Calculated properties

CuAu-ordered copper gallium sulfide / DFT (PBEsol) / electron effective mass: 0.10 m0; vs experiment: CuGaS2 (I-42d): electron mass 0.13 m_e (phase-shift-difference)
Sr₄Ni₃P in Pmm2 / MACE-MPA-0 (machine-learned potential) / E_form: -0.32 eV atom⁻¹
Co2Pt3Ni2 in I4mm, +2.4% uniaxial strain along [110] / SevenNet-0 (machine-learned potential) / energy difference ΔE with respect to the unstrained lattice: 2.513 meV atom⁻¹ / uniaxial normal stress (compression negative): 2.664 GPa
ZrW₂MoSi₄ in C2/m / hybrid DFT (HSE06) / computed E_gap: 0.00 eV
C₂HCl₅ in Pnma / LC-ωPBE / computed E_gap: 12.41 eV
post-perovskite CaRhO₃ / DFT (PBEsol) / electronic density of states near the Fermi level (within about 0.2 eV): 0.470 states/eV per atom / spin polarisation of the electronic states near the Fermi level: -33.96 % / largest atomic spin magnetic moment: 0.545 μ_B
ZrTi4Se10 in P-3m1, at 2 GPa / optB86b-vdW / electronic density of states near the Fermi level (within about 0.4 eV): 0.377 states/eV per atom
Nb₂RuIrO₈ in Imm2, under biaxial strain of +0.5% in the (001) plane / DFT (r2SCAN) / first-shell Nb bond distance (max.): 2.065 Å / strain along the (001) plane normal: -0.542 %
ordered In₀.₂₅Al₀.₇₅Sb₀.₅As₀.₅ in R3m / vdW-DF2 / mean atomic volume: 30.6 Å3/atom
ScHfTaO₆ in P3̄1c / DFT (r2SCAN) / B_0: 183 GPa
FeB (iron monoboride) in Cmcm / DFT (LDA) / orbital magnetic moment of the most magnetic element: 0.043 μ_B
RhMn in Pm-3m / r2SCAN+SOC / electronic density of states near the Fermi level (within about 0.2 eV): 0.863 states/eV per atom / largest atomic spin magnetic moment: 3.727 μ_B / maximum magnitude of the site-projected orbital moment: 0.017 μ_B; vs experiment: RhMn (tetragonal CuAu (L1_0) type, P4/mmm): ordered moment 2.3 μB (for Mn, 77 K, neutron diffraction)
LaBiS in P4/nmm, -0.8% biaxial strain in the (001) plane / LAK (remark: doubtful: the k-mesh, or the interpolation on it, may be too coarse) / electronic density of states near the Fermi level (within about 0.2 eV): 0.070 states/eV per atom
LiVRhTl in F4̄3m / DFT (PBEsol) / electron effective mass: 0.61 m0
CaMgMo₂N₆ in P1, under biaxial strain of +2% in the (010) plane / HSE06@PBE / computed E_gap: 1.18 eV
Sc₃RhIr₂Ge₃ in Amm2 / DFT (r2SCAN) / computed E_gap: 0.00 eV
ordered Cd₀.₈Zn₀.₂S₀.₈Te₀.₂ in Imm2 / DFT (r2SCAN) / computed lowest direct band-gap energy E_dir: 0.963 eV
V₂PtNi₃ in P4/mmm / hybrid DFT (HSE06) / computed E_gap: 0.00 eV
tetradymite (Bi₂STe₂) / optB88-vdW (remark: doubtful: it includes the strain energy of another functional's geometry) / E_form: -0.36 eV atom⁻¹
Mg₃V₂Se₈ in R3̄m / hybrid DFT (HSE06) / mean atomic volume: 25.1 Å3/atom
SbNS₂F₆ in C2/m, at 2 GPa / HSE06+D3 / cell length a: 9.458 Å / unit-cell parameter c: 5.204 Å / ρ: 3.323 g/cm3 / average distance from each atom to its closest neighbor: 1.767 Å / relative change in volume ΔV/V_0: -11.10 %; vs experiment: SbNS2F6 (C2/m): a = 9.74, b = 6.644, c = 5.334 Å (single crystal, 183.2 K, single-crystal X-ray diffraction, on the paper's own axes)
BaAg₂AlS₄ in I4̄2m / vdW-DF-cx (remark: doubtful: it includes the strain energy of another functional's geometry) / E_form: -1.11 eV atom⁻¹
WAs2 in C2/m / DFT (r2SCAN) / mean atomic volume: 17.0 Å3/atom
CClN in Pmmn, at 4.5 GPa / DFT (LDA) / m_h* (harmonic average over directions): 1.608 m0
PtFeP₂ in P2₁/m / PET-OMat-S (machine-learned potential) / mean atomic volume: 13.4 Å3/atom
CsNpAgS₃ in Cmcm, under biaxial strain of +2.4% in the (001) plane / vdW-DF2 / electronic density of states near the Fermi level (within about 0.4 eV): 0.584 states/eV per atom / spin polarisation of the electronic states near the Fermi level: 100 % / largest atomic spin magnetic moment: 3.206 μ_B
Ca₃Au₂AgTl₃ in P6̄2m, under biaxial strain of +3% in the (0001) plane / DFT (PBEsol) (remark: doubtful) / electronic density of states near the Fermi level (within about 0.2 eV): 0.580 states/eV per atom / energy difference ΔE with respect to the unstrained lattice: 12.17 meV atom⁻¹
Mn₂InTaO₆ in R3 / PBEsol+DMFT / computed E_gap: 3.46 eV
Cd₂SnSe₃S in Cm / hybrid DFT (HSE06) / electron effective mass: 0.20 m0
beta-O in R-3m / rVV10 / mean atomic volume: 17.7 Å3/atom
Ga₃Al₅N₇As in P3m1 / DFT (PBEsol) / mean atomic volume: 12.1 Å3/atom
Mg₂SiO₄ (magnesium orthosilicate) in P3̄m1 / DFT (PBEsol) (remark: without LO-TO splitting) / highest optical phonon frequency at Γ: 962 cm^-1; vs experiment: Mg2SiO4 (spinel, Fd-3m): highest zone-centre phonon 837 cm⁻¹ (powder, micro-Raman)